Computed values

* filled skutterudite LaRu₄Sb₁₂: SCAN orientation-averaged shear modulus G 56.9 GPa, isotropic Young's modulus 145 GPa, ν_iso 0.276, single-crystal elastic constant C11 215 GPa, single-crystal elastic constant C12 54.4 GPa, single-crystal elastic constant C13 54.4 GPa; vs observed: C11 167.6 GPa (single crystal, 77 K, ultrasound)
* spinel-type K₂Cd(CN)₄: revPBE orientation-averaged shear modulus G 3.57 GPa, isotropic Young's modulus 9.74 GPa, ν_iso 0.364, single-crystal elastic constant C11 17.2 GPa, single-crystal elastic constant C12 9.3 GPa, single-crystal elastic constant C13 9.3 GPa
* TbPO₄ in I4₁/amd, tetragonal: AM05 orientation-averaged shear modulus G 61.4 GPa, isotropic Young's modulus 161 GPa, ν_iso 0.312, single-crystal elastic constant C11 261 GPa, single-crystal elastic constant C12 28.9 GPa, single-crystal elastic constant C13 96.6 GPa
* inverse spinel NiFe₂O₄ in Imma, orthorhombic: r2SCANh orientation-averaged shear modulus G 78.3 GPa, isotropic Young's modulus 208 GPa, ν_iso 0.331; vs observed: NiFe2O4 (Fd-3m): shear modulus 73.4 GPa (polycrystal, 298 K), Young's modulus 180 GPa, Poisson's ratio 0.327 (polycrystal, 298 K)
* Ta4AlC3 in P63/mmc: MS2 orientation-averaged shear modulus G 159 GPa, isotropic Young's modulus 394 GPa, ν_iso 0.242, single-crystal elastic constant C11 485 GPa, single-crystal elastic constant C12 142 GPa, single-crystal elastic constant C13 149 GPa; vs observed: shear modulus 132 GPa, Young's modulus 324 GPa, Poisson's ratio 0.23 (β)
* V2AlC MAX phase in P63/mmc: vdW-DF-cx orientation-averaged shear modulus G 138 GPa, isotropic Young's modulus 331 GPa, ν_iso 0.196, single-crystal elastic constant C11 352 GPa, single-crystal elastic constant C12 78.0 GPa, single-crystal elastic constant C13 109 GPa; vs observed: shear modulus 116 GPa (polycrystal, ultrasonic speeds of sound), Young's modulus 235 GPa, Poisson's ratio 0.2 (211 MAX phase)
* portlandite Ca(OH)₂: BLYP orientation-averaged shear modulus G 14.4 GPa, isotropic Young's modulus 35.2 GPa, ν_iso 0.225, single-crystal elastic constant C11 91.4 GPa, single-crystal elastic constant C12 26.4 GPa, single-crystal elastic constant C13 2.5 GPa; vs observed: shear modulus 20.9 GPa (single crystal, Brillouin scattering), Young's modulus 51.4 GPa (single crystal, Brillouin scattering), Poisson's ratio 0.305, C11 99.28 GPa (portlandite), C12 30.2 GPa (single crystal, Brillouin scattering), C13 8.9 GPa (single crystal, Brillouin scattering)
* CoP3 in Im-3: HSE06 hybrid DFT orientation-averaged shear modulus G 134 GPa, isotropic Young's modulus 315 GPa, ν_iso 0.172, single-crystal elastic constant C11 350 GPa, single-crystal elastic constant C12 64.5 GPa, single-crystal elastic constant C13 64.5 GPa
* C15 CaAl2 in Fd-3m: HSE06+D3 orientation-averaged shear modulus G 51.1 GPa, isotropic Young's modulus 122 GPa, ν_iso 0.189, single-crystal elastic constant C11 135 GPa, single-crystal elastic constant C12 30.2 GPa, single-crystal elastic constant C13 30.2 GPa; vs observed: Young's modulus 85.5 GPa (nanoindentation), C11 97 GPa
* rutile-type CoF₂: r2SCAN+rVV10 orientation-averaged shear modulus G 34.8 GPa, isotropic Young's modulus 95.3 GPa, ν_iso 0.371, single-crystal elastic constant C11 134 GPa, single-crystal elastic constant C12 117 GPa, single-crystal elastic constant C13 102 GPa; vs observed: shear modulus 39.22 GPa (rutile, 298 K, Hill average from single-crystal elastic constants, resonance), Poisson's ratio 0.347 (rutile, 298 K, Hill average from single-crystal elastic constants, ultrasonic pulse)
* ErPdSb in F4̄3m, cubic: HSE06+D3 orientation-averaged shear modulus G 58.0 GPa, isotropic Young's modulus 149 GPa, ν_iso 0.281, single-crystal elastic constant C11 182 GPa, single-crystal elastic constant C12 78.6 GPa, single-crystal elastic constant C13 78.6 GPa; vs observed: Young's modulus 123 GPa (half-Heusler, polycrystal, spark plasma sintered, PEM)
* hcp Tb in P6₃/mmc, hexagonal: revTPSS orientation-averaged shear modulus G 25.4 GPa, isotropic Young's modulus 63.1 GPa, ν_iso 0.244, single-crystal elastic constant C11 73.3 GPa, single-crystal elastic constant C12 21.5 GPa, single-crystal elastic constant C13 23.4 GPa; vs observed: shear modulus 22.9 GPa (hcp), Young's modulus 55.7 GPa (hcp, 298 K), Poisson's ratio 0.261 (derived from other measured elastic data), C11 69.2 GPa (hexagonal, single crystal, 298 K), C12 24.98 GPa (α, close-packed hexagonal, single crystal, 300 K), C13 21.79 GPa (α, close-packed hexagonal, single crystal, 300 K)
* Y3Fe5O12 in Ia-3d: HSE06 hybrid DFT orientation-averaged shear modulus G 78.8 GPa, isotropic Young's modulus 204 GPa, ν_iso 0.293, single-crystal elastic constant C11 270 GPa, single-crystal elastic constant C12 112 GPa, single-crystal elastic constant C13 112 GPa; vs observed: shear modulus 78.1 GPa (garnet, 296 K, Hill average of single-crystal stiffnesses), Young's modulus 200 GPa (microwave ferrite substrate), Poisson's ratio 0.295 (garnet, 298 K, Hill average of single-crystal stiffnesses), C11 268.5 GPa (garnet), C12 110.6 GPa (298 K, ultrasonic velocities)
* rock-salt HfC: SCAN orientation-averaged shear modulus G 194 GPa, isotropic Young's modulus 464 GPa, ν_iso 0.197, single-crystal elastic constant C11 539 GPa, single-crystal elastic constant C12 113 GPa, single-crystal elastic constant C13 113 GPa; vs observed: shear modulus 186 GPa (average shear modulus), Young's modulus 424 GPa (rock salt), Poisson's ratio 0.18 (298 K), C11 500 GPa, C12 114 GPa (B1 NaCl, 298 K)
* orthorhombic perovskite LaGaO₃: r2SCAN meta-GGA orientation-averaged shear modulus G 88.9 GPa, ν_iso 0.288, single-crystal elastic constant C11 285 GPa, single-crystal elastic constant C12 109 GPa, single-crystal elastic constant C33 333 GPa, single-crystal elastic constant C44 103 GPa
* reedmergnerite (NaSi₃BO₈): BEEF-vdW orientation-averaged shear modulus G 49.4 GPa, isotropic Young's modulus 122 GPa, ν_iso 0.232, single-crystal elastic constant C11 219 GPa, single-crystal elastic constant C12 16.0 GPa, single-crystal elastic constant C13 48.8 GPa
* gray As in R3̄m, rhombohedral: rVV10 orientation-averaged shear modulus G 23.6 GPa, isotropic Young's modulus 59.5 GPa, ν_iso 0.262, single-crystal elastic constant C11 113 GPa, single-crystal elastic constant C12 39.7 GPa, single-crystal elastic constant C13 30.0 GPa; vs observed: Young's modulus 39 GPa, C11 130 GPa (trigonal, single crystal, 298 K), C12 30.3 GPa (single crystal, ultrasonic pulse echo), C13 62.3 GPa (α-As)
* rock-salt PbTe in Fm-3m: vdW-DF3-opt2 orientation-averaged shear modulus G 25.9 GPa, isotropic Young's modulus 64.6 GPa, ν_iso 0.247, single-crystal elastic constant C11 120 GPa, single-crystal elastic constant C12 3.7 GPa, single-crystal elastic constant C13 3.7 GPa; vs observed: shear modulus 22 GPa (cubic, polycrystal, 293 K), Young's modulus 54.1 GPa (300 K, ultrasonic pulse-echo), Poisson's ratio 0.27 (cubic, 293 K, polycrystal average from single-crystal data), C11 108 GPa (303.2 K, measured by Houston et al.), C12 7.7 GPa (single crystal, 298 K, adiabatic)
* wurtzite CuH: DFT-LDA orientation-averaged shear modulus G 36.2 GPa, isotropic Young's modulus 99.9 GPa, ν_iso 0.382, single-crystal elastic constant C11 186 GPa, single-crystal elastic constant C12 118 GPa, single-crystal elastic constant C13 118 GPa
* Na2Mg(CO3)2 in R-3: revPBE orientation-averaged shear modulus G 27.9 GPa, isotropic Young's modulus 70.1 GPa, ν_iso 0.258, single-crystal elastic constant C11 142 GPa, single-crystal elastic constant C12 36.0 GPa, single-crystal elastic constant C13 11.4 GPa
* alpha-NbO₂: r2SCAN+D3 orientation-averaged shear modulus G 91.4 GPa, isotropic Young's modulus 243 GPa, ν_iso 0.332, single-crystal elastic constant C11 407 GPa, single-crystal elastic constant C12 122 GPa, single-crystal elastic constant C13 180 GPa; vs observed: shear modulus 97.19 GPa (tetragonal, 296 K, Hill average from single-crystal constants, ultrasonic pulse), Poisson's ratio 0.319 (tetragonal, 296 K, Hill average from single-crystal constants, ultrasonic pulse), C11 433 GPa (single crystal, 293 K), C12 93 GPa (low-temperature phase (distorted rutile), at low temperature), C13 171 GPa (low-temperature phase (distorted rutile), at low temperature)
* monticellite (CaMgSiO₄) in Pnma, orthorhombic: B3LYP orientation-averaged shear modulus G 57.9 GPa, isotropic Young's modulus 146 GPa, ν_iso 0.265, single-crystal elastic constant C11 152 GPa, single-crystal elastic constant C12 72.8 GPa, single-crystal elastic constant C13 55.8 GPa; vs observed: shear modulus 55.2 GPa (monticellite (olivine), single crystal, 298 K, isotropic average)
* Nb₄AlC₃ MAX phase: vdW-DF3-opt2 orientation-averaged shear modulus G 150 GPa, isotropic Young's modulus 368 GPa, ν_iso 0.225, single-crystal elastic constant C11 434 GPa, single-crystal elastic constant C12 128 GPa, single-crystal elastic constant C13 135 GPa; vs observed: shear modulus 127 GPa (413 MAX phase), Young's modulus 306 GPa, Poisson's ratio 0.2 (413 MAX phase)
* cubic BaSnO₃ in Pm3̄m, cubic: PBE0 orientation-averaged shear modulus G 103 GPa, isotropic Young's modulus 254 GPa, ν_iso 0.237, single-crystal elastic constant C11 295 GPa, single-crystal elastic constant C12 94.2 GPa, single-crystal elastic constant C13 94.2 GPa; vs observed: shear modulus 99.9 GPa (polycrystal, 95% dense, ultrasonic pulse-echo), Young's modulus 244 GPa (cubic, ceramic), Poisson's ratio 0.22 (cubic, ceramic, 298 K, about 95% dense, derived from measured E and G)
* scheelite LiYF₄: revPBE+D3 orientation-averaged shear modulus G 32.1 GPa, isotropic Young's modulus 84.8 GPa, ν_iso 0.320, single-crystal elastic constant C11 118 GPa, single-crystal elastic constant C12 50.3 GPa, single-crystal elastic constant C13 56.4 GPa; vs observed: shear modulus 32 GPa, Young's modulus 75 GPa (tetragonal, single crystal, 300 K), Poisson's ratio 0.33 (tetragonal), C11 121 GPa (ultrasonic), C12 60.9 GPa (ultrasonic), C13 52.6 GPa (single crystal)
* rock-salt ZrN: DFT (PBEsol) orientation-averaged shear modulus G 159 GPa, isotropic Young's modulus 400 GPa, ν_iso 0.254, single-crystal elastic constant C11 586 GPa, single-crystal elastic constant C12 113 GPa, single-crystal elastic constant C13 113 GPa; vs observed: shear modulus 160 GPa, Young's modulus 510 GPa (fcc), Poisson's ratio 0.25, C11 471 GPa (rock salt), C12 88 GPa (rock salt)
* B2 TmCd: DFT-LDA orientation-averaged shear modulus G 30.7 GPa, isotropic Young's modulus 81.3 GPa, ν_iso 0.324, single-crystal elastic constant C11 95.8 GPa, single-crystal elastic constant C12 67.3 GPa, single-crystal elastic constant C13 67.3 GPa
* tetragonal CsPb2Br5 in I4/mcm: optB86b-vdW orientation-averaged shear modulus G 10.9 GPa, isotropic Young's modulus 27.4 GPa, ν_iso 0.253, single-crystal elastic constant C11 38.4 GPa, single-crystal elastic constant C12 22.3 GPa, single-crystal elastic constant C13 10.2 GPa
* CaZn₂ in Imma, orthorhombic: optB88-vdW orientation-averaged shear modulus G 23.0 GPa, isotropic Young's modulus 59.2 GPa, ν_iso 0.287, single-crystal elastic constant C11 102 GPa, single-crystal elastic constant C12 17.5 GPa, single-crystal elastic constant C13 37.1 GPa
* dolomite (CaMg(CO₃)₂): r2SCAN meta-GGA orientation-averaged shear modulus G 47.7 GPa, isotropic Young's modulus 123 GPa, ν_iso 0.293, single-crystal elastic constant C11 212 GPa, single-crystal elastic constant C12 71.9 GPa, single-crystal elastic constant C13 62.3 GPa; vs observed: shear modulus 45 GPa (dolomite, isotropic polycrystalline average), Young's modulus 116.6 GPa (dolomite), Poisson's ratio 0.3 (dolomite, isotropic polycrystalline average), C11 204.1 GPa (Brillouin scattering), C12 71 GPa (dolomite), C13 57.4 GPa (dolomite, 298 K)
* ZnCr2O4 in Fd-3m: RPBE orientation-averaged shear modulus G 65.9 GPa, isotropic Young's modulus 174 GPa, ν_iso 0.321, single-crystal elastic constant C11 234 GPa, single-crystal elastic constant C12 126 GPa, single-crystal elastic constant C13 126 GPa
* chalcopyrite ZnSnP₂ in I4̄2d, tetragonal: r2SCANh orientation-averaged shear modulus G 44.6 GPa, isotropic Young's modulus 112 GPa, ν_iso 0.254, single-crystal elastic constant C11 115 GPa, single-crystal elastic constant C12 55.4 GPa, single-crystal elastic constant C13 55.7 GPa